{"compound": "yttrium oxyorthogermanate (Y2GeO5)", "space_group": "C2/c", "method": "r2SCAN meta-GGA", "E_f [eV atom⁻¹]": -3.23}
{"compound": "Zr6GaSi", "space_group": "P-6m2", "method": "DFT (PBEsol)", "cell volume per atom [Å^3/atom]": 19.5}
{"compound": "Li3SbS4", "space_group": "I4/mmm", "system": "at 4.5 GPa", "method": "DFT (PBEsol)", "density of states N(E) averaged over approximately EF ± 0.2 eV [states/eV per atom]": 0.490}
{"compound": "NaMnSi2O6", "space_group": "C2/c", "system": "spins alternating (001) planes", "method": "LAK", "largest on-site spin moment [μB]": 3.703}
{"compound": "WMoN2", "space_group": "P-6m2", "system": "lattice fixed to that of NbMoN2", "method": "DFT-LDA", "calculated bandgap energy [eV]": 0.00}
{"compound": "CAuClSe", "space_group": "Cmcm", "system": "-1.5% biaxial strain parallel to (010)", "method": "r²SCAN+rVV10", "hole conductivity effective mass (directional harmonic mean) [m_0]": 1.198}
{"compound": "SrLi2S2", "space_group": "I41/amd", "method": "HSE06 hybrid DFT", "E_f [eV atom⁻¹]": -1.60}
{"compound": "CdAuF5", "space_group": "P-1", "system": "biaxially strained by -2.25% in the (001) plane, cell otherwise fixed", "method": "DFT (PBEsol)", "hole conductivity effective mass (directional harmonic mean) [m_0]": 1.850, "strain energy [meV per atom]": 4.342, "average in-plane stress (σxx + σyy)/2 (tensile > 0) [GPa]": -1.990}
{"compound": "Cd2SnS3", "space_group": "C2/m", "system": "C2/m order", "method": "DFT (PBEsol)", "E_f [eV atom⁻¹]": -0.53}
{"compound": "SnSiO4", "space_group": "P312", "system": "P312 ordering, 12% unlike pairs", "method": "r2SCAN meta-GGA", "energy relative to the P63 ordering [meV per atom]": 14.50}
{"compound": "W4Pd", "space_group": "Fmmm", "method": "r2SCAN meta-GGA", "E_f [eV atom⁻¹]": 0.08}
{"compound": "LuCuCdAs2", "space_group": "P3m1", "method": "PET-MAD-S 1.6 (machine-learned potential)", "cell volume per atom [Å^3/atom]": 21.5}
{"compound": "PdInCl6", "space_group": "P-1", "method": "PET-OMAD-S (machine-learned potential)", "E_f [eV atom⁻¹]": -0.70}
{"compound": "Ba2RuN2", "space_group": "I4/mmm", "method": "r2SCAN meta-GGA", "Poisson's ratio (Voigt–Reuss–Hill average)": 0.315, "longitudinal sound speed in the polycrystalline material [km/s]": 4.024, "vt (polycrystal) [km/s]": 2.090, "elastic Debye temperature θD [K]": 246.1}
{"compound": "BaMg6Cu2Au2", "space_group": "Amm2", "method": "r2SCAN meta-GGA", "density of states N(E) averaged over approximately EF ± 0.4 eV [states/eV per atom]": 0.505}
{"compound": "SrCuTeO6", "space_group": "P-31c", "system": "+1.6% biaxial strain in the (0001) plane", "method": "r2SCAN meta-GGA", "cell volume per atom [Å^3/atom]": 13.8}
{"compound": "MgSc3Se", "space_group": "Cmcm", "method": "SevenNet-l3i5 (machine-learned potential)", "remark": "doubtful: it relaxed to a cell whose proportions differ from the given one's by over 8%", "E_f [eV atom⁻¹]": -0.60}
{"compound": "Cu2ZnGeS2Te2", "space_group": "C2", "system": "-1.2% biaxial strain parallel to (001)", "method": "HSE06 hybrid DFT", "cell volume per atom [Å^3/atom]": 22.6}
{"compound": "Ta2Ir5Co", "space_group": "Amm2", "system": "biaxially strained by +1% in the (001) plane, cell otherwise fixed", "method": "DFT (PBEsol)", "density of states N(E) averaged over approximately EF ± 0.2 eV [states/eV per atom]": 0.477, "strain energy [meV per atom]": 6.977, "average in-plane stress (σxx + σyy)/2 (tensile > 0) [GPa]": 7.800}
{"compound": "C6H7N3O3", "space_group": "P21/c", "method": "N12", "remark": "doubtful", "me* [m_0]": 4.92}
{"compound": "AlGaV2O8", "space_group": "Cm", "method": "r2SCAN meta-GGA", "E_f [eV atom⁻¹]": -2.61}
{"compound": "strontium plumbate (SrPbO3)", "space_group": "Imma", "method": "HSEsol", "calculated bandgap energy [eV]": 1.20, "experiment": "SrPbO3 (Pnma): band gap 1.76 eV (optical)"}
{"compound": "Ta4Al2CN", "space_group": "P312", "method": "DFT (PBEsol)", "density of states N(E) averaged over approximately EF ± 0.4 eV [states/eV per atom]": 0.377, "energy relative to the P-3m1 ordering [meV per atom]": 1.714}
{"compound": "PdCrO4", "space_group": "Cmmm", "system": "↑↑↓ spin order", "method": "AM05", "density of states N(E) averaged over approximately EF ± 0.4 eV [states/eV per atom]": 0.456, "spin polarization near the Fermi level [%]": 12.76, "largest on-site spin moment [μB]": 1.185}
{"compound": "In3N2As", "space_group": "I4/mmm", "method": "r2SCAN meta-GGA", "density [g/cm^3]": 7.537, "average nearest-neighbor distance ⟨dNN⟩ [Å]": 2.306, "cell length a [Å]": 3.647, "lattice parameter c [Å]": 14.82, "mean N-site bond distance (CN = 6) [Å]": 2.509}
{"compound": "Co8Ru", "space_group": "I4/mmm", "method": "MACE-MPA-0 (machine-learned potential)", "frequency of the lowest Γ-point optical mode (negative values denote imaginary frequencies) [cm-1]": 137.7}
{"compound": "Co2Pt3", "space_group": "R-3m", "method": "DFT (PBEsol)", "cell volume per atom [Å^3/atom]": 13.5}
{"compound": "Ti2FeCo", "space_group": "P4/mmm", "system": "on the lattice of Ti2FeIr", "method": "r²SCAN+SOC", "remark": "doubtful", "density of states N(E) averaged over approximately EF ± 0.2 eV [states/eV per atom]": 0.474, "largest on-site spin moment [μB]": 1.521, "maximum absolute m_orb over all atomic sites [μB]": 0.044}
{"compound": "Pt2HfGe2", "space_group": "I4/mmm", "method": "MN12-SX", "calculated bandgap energy [eV]": 0.00}
{"compound": "La2CoSiGe", "space_group": "Cm", "system": "-1.6% uniaxial deformation along [100]", "method": "N12", "density of states N(E) averaged over approximately EF ± 0.2 eV [states/eV per atom]": 0.839}
{"compound": "BaSr2CaMg4Co4Sn8", "space_group": "I4/mmm", "method": "r2SCAN meta-GGA", "cell volume per atom [Å^3/atom]": 24.0}
{"compound": "CoNi4", "space_group": "I4/m", "method": "PBEsol+DMFT", "maximum PM-phase persistent d-shell moment [μB]": 1.264, "largest instantaneous d-electron local moment [μB]": 1.744, "quasiparticle mass enhancement 1/Z": 2.593}